DFT results

D022 TiAl3 (I4/mmm) | mBEEF | volume 15.6 Å³/atom
Co₅NiCu₄ (P3m1, no. 156) | DFT (r2SCAN) | density of states within about 0.2 eV of the Fermi level 0.712 states/eV per atom | spin polarisation near the Fermi level -60.29 % | largest spin moment on one atom 1.951 μB
SrBi₂TiO₆ (R3, no. 146) | DFT (r2SCAN) | formation energy -2.28 eV/atom
Nb₃Se₂ (I4/mmm, no. 139), +1% biaxial strain in the (001) plane | r2SCAN+D3(BJ) | density of states within about 0.2 eV of the Fermi level 0.408 states/eV per atom | energy relative to the unstrained cell 4.127 meV/atom | mean in-plane stress, positive in tension 3.670 GPa
Zr₃Co₃Zn₂Hg (Amm2, no. 38), Pm order with 50% unlike pairs | DFT (r2SCAN) | calculated band gap 0.00 eV
SrNb₂O₆ (P3̄1m, no. 162) | DFT (r2SCAN) | calculated band gap 4.21 eV; vs experiment: SrNb2O6 (P21/c): band gap 4.18 eV (powder, UV-vis diffuse reflectance absorption edge)
LiPS (P2₁/m, no. 11) | r2SCAN+rVV10 (remark: doubtful: it relaxed to a cell whose proportions differ from the given one's by over 8%) | volume 18.4 Å³/atom
CaPdCuGa₂ (I4̄m2, no. 119), at 10 GPa | PET-OMAD-S (machine-learned potential) | volume 16.1 Å³/atom
1T-PdSe₂, +1.2% shear strain between [0001] and [1-100] | hybrid DFT (HSE06) | calculated band gap 0.00 eV; vs experiment: PdSe2 (orthorhombic, Pbca): band gap 0.4 eV (polycrystal, thermal gap, p-type)
Sc6AlGaO (P42/mmc) | SevenNet-0 (machine-learned potential) | formation energy -1.01 eV/atom
FeGe2 (I4/mcm) | DFT (r2SCAN) | net magnetic moment 0.56 μB/atom
C₆H₆O₄ (P2₁, no. 4), at 1 GPa | r2SCANh | calculated smallest direct gap 4.333 eV